Computed values

crystal; symmetry; case; functional; remark; result; experimental value
Ba2AlBiO6; Fm-3m; -; HSE06; -; formation energy -2.3 eV/atom; -
Ir5Ga3; Cmmm; -; MACE-MPA-0 (machine-learned potential); -; formation energy -0.2 eV/atom; -
ZnSc2SnN4; Pm; -; PET-OMAD-S (machine-learned potential); -; "shear modulus (Hill average) 46.93 GPa; Young's modulus (Hill average) 126.4 GPa; Poisson's ratio (Hill average) 0.347; longitudinal speed of sound in a polycrystal 6.345 km/s; transverse speed of sound in a polycrystal 3.072 km/s; elastic Debye temperature 428.8 K"; -
TiAu6Sn; C2/m; (001) biaxial strain, ε = +0.75%; PBEsol; -; calculated band gap 0.0 eV; -
titanium diselenide; P63mc; -; r2SCAN+D3(BJ); -; volume 22 Å³/atom; TiSe2 (P-3m1): volume = 21.60 Å³/atom (diffraction)
FeCoNi6; Pmm2; -; MACE-MPA-0 (machine-learned potential); -; bulk modulus 210 GPa; -
CoMo11; Immm; -; MACE-MPA-0 (machine-learned potential); without LO-TO splitting; highest zone-center phonon 233 cm-1; -
Fe2Sn; P-3m1; -; revTPSS; -; "density of states within about 0.2 eV of the Fermi level 0.598 states/eV per atom; mean Fermi velocity 4.891 10⁵ m/s; spin polarisation near the Fermi level -43.48 %; largest spin moment on one atom 2.481 μB"; -
PdIn2; I4/mcm; -; SCAN+rVV10; -; volume 20 Å³/atom; -
Nb4PbC2; R-3m; -; HSEsol; -; density of states within about 0.2 eV of the Fermi level 0.527 states/eV per atom; -
C18H16N2O4; P-1; under an applied pressure of 1.5 GPa; r2SCAN+D3(BJ)-ATM; -; volume 9 Å³/atom; C18H16N2O4 (P-1) at ambient pressure: volume = 9.92 Å³/atom (293 K, diffraction)
Cs2MgSnS4; I-42m; -; PBEsol; -; elastic Debye temperature 195.0 K; -